Calculated properties

Task: estimate the HSE06+D3 result for Sn5Sb5O17F3 [#1].
Answer: volume 13.0 Å³ per atom

Q: What does r²SCAN give for Ba3Sr3ScInIr2O12 [#155]?
A: The volume is 14.8 Å³ per atom.

Q: What does r²SCAN+rVV10 give for LaDyO2Cl2 [#51]?
A: The volume is 18.0 Å³ per atom.

Task: estimate the r²SCAN result for Cs3Mo2N5 [I41].
Answer: volume 23.0 Å³ per atom

Task: estimate the r²SCAN result for ScAl7O12 [#161].
Answer: volume 8.9 Å³ per atom

Task: estimate the r²SCAN+U result for Al3VO6 [#5].
Answer: volume 8.9 Å³ per atom

Task: estimate the r²SCAN+rVV10 result for Na3O(N3) [#127].
Answer: volume 13.9 Å³ per atom

Task: estimate the r²SCAN result for TiV4O12 [#148].
Answer: volume 15.5 Å³ per atom

Q: What does r²SCAN+rVV10 give for Bi5Te6 [#8] (without spin polarization)?
A: The volume is 40.3 Å³ per atom.

Experiment gives In2Ge2O7 (C2/m) a volume of 12.73 Å³/atom (300 K, diffraction).
Task: estimate the r²SCAN result for In2Ge2O7 [#227].
Answer: volume 10.5 Å³ per atom

Task: estimate the r²SCAN result for Nb5Si3B [#193].
Answer: volume 14.8 Å³ per atom

Task: estimate the r²SCAN+rVV10 result for Au2Sc3Ta2N4 [#164] (without spin polarization).
Answer: volume 12.8 Å³ per atom